Calculated properties

Task: estimate the r2SCAN result for YZrMo$_4$ (F-43m).
Answer: mean Bader charge (Y) 1.51 e, mean Bader charge (Zr) 1.33 e and mean Bader charge (Mo) -0.71 e

Task: estimate the r2SCAN result for Cs$_3$KOs$_2$O$_8$ (P-3m1).
Answer: field gradient Vzz (K) -1.41 ×10²¹ V/m², field gradient's asymmetry (K) 0.00, quadrupole coupling size (K) 2.06 MHz and highest NQR line (K) 1.03 MHz

In experiments on Ni3V2O8 (Cmce), the bulk modulus is 139 GPa (orthorhombic, kagome staircase, 298 K, third-order Birch-Murnaghan fit, hydrostatic data to 7.6 GPa, high-pressure powder XRD).
Task: estimate the r2SCAN+U result for kagome-staircase Ni$_3$V$_2$O$_8$.
Answer: bulk modulus 142 GPa

Q: What does r2SCAN give for Y$_2$CuGe (Amm2)?
A: The states at the Fermi level per eV per atom of its element (Y 4d) is 0.71, the states at the Fermi level per eV per atom of its element (Cu 3d) is 0.088, the states at the Fermi level per eV per atom of its element (Ge 4s) is 0.008 and the states at the Fermi level per eV per atom of its element (Ge 4p) is 0.12.

Q: What does r2SCAN give for Pd6AgAu (P4/mmm)?
A: The electrons per atom (filled shells, Pd 4d) is 9.3, the band centre from the Fermi level (filled shells, Pd 4d) is -2.25 eV, the electrons per atom (filled shells, Ag 4d) is 9.8, the band centre from the Fermi level (filled shells, Ag 4d) is -4.16 eV, the electrons per atom (filled shells, Au 5d) is 9.7 and the band centre from the Fermi level (filled shells, Au 5d) is -3.97 eV.

Q: What does r2SCAN give for V$_9$Te$_8$ (P1)?
A: The largest spin moment within a sphere is 2.09 μB.

Experimentally, ScZn (Pm-3m) has a formation enthalpy of -83 kJ/mol (298 K, high-temperature direct synthesis calorimetry).
Q: What does r2SCAN give for ScZn (Pnma)?
A: The formation energy is -0.36 eV per atom.

Q: What does r2SCAN give for La$_6$RuRh$_2$Ir (R3)?
A: The mean interband ε2 from 800 to 2500 nm is 28.

Task: estimate the r2SCAN+rVV10 result for 4Ha-NbSe$_2$.
Answer: states at the Fermi level per eV per atom of its element (Nb 4d) 0.77 and states at the Fermi level per eV per atom of its element (Se 4p) 0.099

Q: What does r2SCAN give for ScCoSi$_3$ (I4mm)?
A: The plasma frequency is 3.98 eV, the rms Fermi velocity is 5.52 ×10⁵ m/s, the resistivity times mean free path is 18.8 ×10⁻¹⁶ Ω m², the lowest plasma frequency is 3.43 eV, the highest plasma frequency is 4.23 eV and the resistivity times mean free path along best axis is 18.7 ×10⁻¹⁶ Ω m².

Task: estimate the r2SCAN result for Mg3Pd4Si (I4/mmm).
Answer: volume 15.1 Å³ per atom

Task: estimate the r2SCAN+rVV10 result for SrYSb (I4/mmm).
Answer: field gradient Vzz (Sb) -1.06 ×10²¹ V/m², field gradient's asymmetry (Sb) 0.00, quadrupole coupling size (Sb) 13.9 MHz and highest NQR line (Sb) 4.16 MHz

Task: estimate the r2SCAN+U result for Rb$_2$CuNiCl$_6$ (I4/mmm).
Answer: formation energy -1.43 eV per atom

Q: What does r2SCAN give for SmRh2B2C (I4/mmm)?
A: The states at the Fermi level per eV per atom of its element (Sm 5d) is 0.27, the states at the Fermi level per eV per atom of its element (Rh 4d) is 0.47, the states at the Fermi level per eV per atom of its element (B 2p) is 0.16 and the states at the Fermi level per eV per atom of its element (C 2p) is 0.28.

Task: estimate the r2SCAN shifted to the HSE06 gap result for AlRhSe$_3$ (Pnma).
Answer: refractive index at long wavelengths 2.88, electronic permittivity 8.28, refractive index at 589 nm 3.38, birefringence at long wavelengths 0.212, birefringence at 589 nm 0.263 and onset of direct absorption at 1 per μm 2.35 eV

Q: What does r2SCAN+rVV10 give for Tl$_3$La$_2$AcTe$_6$ (C2/m)?
A: The formation energy is -1.32 eV per atom.

Task: estimate the r2SCAN+rVV10 result for C$_{15}$H$_{18}$Cl$_2$S$_2$ (C2/c).
Answer: quadrupole coupling size (Cl) 65.9 MHz and highest NQR line (Cl) 33.0 MHz

Q: What does r2SCAN shifted to the HSE06 gap give for BaSr$_2$WO$_6$ (P2$_1$/c)?
A: The refractive index at 589 nm (at 16° from c) is 2.03, the refractive index at 589 nm (at 18° from a) is 2.05 and the refractive index at 589 nm (along b) is 2.06.

Task: estimate the r2SCAN+U result for Ba$_2$CrF$_6$ (Cmce).
Answer: mean spins with what they induce (Cr) 4 μB

Q: What does r2SCAN give for MgZrGaAl (Pmmm)?
A: The mean Bader basin volume (Mg) is 6.0 Å³, the mean Bader basin volume (Zr) is 18.5 Å³, the mean Bader basin volume (Ga) is 25.2 Å³ and the mean Bader basin volume (Al) is 22.3 Å³.

Q: What does r2SCAN give for BaY$_2$Si$_6$ (P6/mmm)?
A: The states at the Fermi level per eV per atom of its element (Ba 5d) is 0.33, the states at the Fermi level per eV per atom of its element (Y 4d) is 0.52 and the states at the Fermi level per eV per atom of its element (Si 3p) is 0.32.

Task: estimate the r2SCAN result for ordered Ta$_{0.25}$Nb$_{0.75}$W (Pmmm).
Answer: interband ε2 (0.5 eV) 35, interband ε2 (0.75 eV) 26, interband ε2 (1 eV) 23, interband ε2 (1.25 eV) 22, interband ε2 (1.5 eV) 24 and interband ε2 (2 eV) 17

Task: estimate the r2SCAN+U result for calcium-ferrite-type CaCo$_2$O$_4$.
Answer: bulk over shear modulus 1.62, longitudinal sound speed 8.36 km/s, transverse sound speed 4.87 km/s, mean sound speed 5.40 km/s, Debye temperature 763 K and minimum lattice thermal conductivity 2.3 W/(m K)

Q: What does HSE06 give for Ce2GeCl2 (P-3m1)?
A: The computed band gap is 0.63 eV.

Task: estimate the r2SCAN result for SmZn$_5$ (P6/mmm).
Answer: wavelength (dip in reflectance) 480 nm and reflectance (dip in reflectance) 52 %

Task: estimate the r2SCAN+U result for RaY2NiO5 (Immm).
Answer: electrons per atom (filled shells, Y 4d) 1.3, band centre from the valence band top (filled shells, Y 4d) -2.94 eV, electrons per atom (filled shells, Ni 3d) 8.2, band centre from the valence band top (filled shells, Ni 3d) -2.93 eV, electrons per atom (filled shells, O 2p) 5.1 and band centre from the valence band top (filled shells, O 2p) -2.32 eV

Task: estimate the r2SCAN+rVV10 result for WOBr4 (I4).
Answer: mean electron effective mass 1.30 electron masses

Task: estimate the r2SCAN result for MgRhSi$_2$ (Cmcm).
Answer: field gradient Vzz (Mg) 2.56 ×10²¹ V/m², field gradient's asymmetry (Mg) 0.97, quadrupole coupling size (Mg) 12.3 MHz, highest NQR line (Mg) 3.27 MHz, field gradient Vzz (Rh) -3.88 ×10²¹ V/m² and field gradient's asymmetry (Rh) 0.12

Q: What does r2SCAN give for BaRu$_2$Ge$_2$ (Fddd)?
A: The mean Bader basin volume (Ba) is 26.0 Å³, the mean Bader basin volume (Ru) is 21.3 Å³ and the mean Bader basin volume (Ge) is 19.6 Å³.

Q: What does r2SCAN give for SrYMgIn (F-43m)?
A: The plasma frequency is 2.94 eV, the rms Fermi velocity is 4.13 ×10⁵ m/s and the resistivity times mean free path is 25.6 ×10⁻¹⁶ Ω m².

Q: What does r2SCAN give for Hf3Zn2Al (P4/mmm)?
A: The states at Fermi level with spin-orbit coupling is 0.55 per eV per atom and the cohesive energy with spin-orbit coupling is 4.36 eV/atom.

Q: What does r2SCAN give for VO(AsO$_4$) (P2$_1$/c)?
A: The nearest neighbours (V–O) is 1.56 Å and the nearest neighbours (As–O) is 1.68 Å.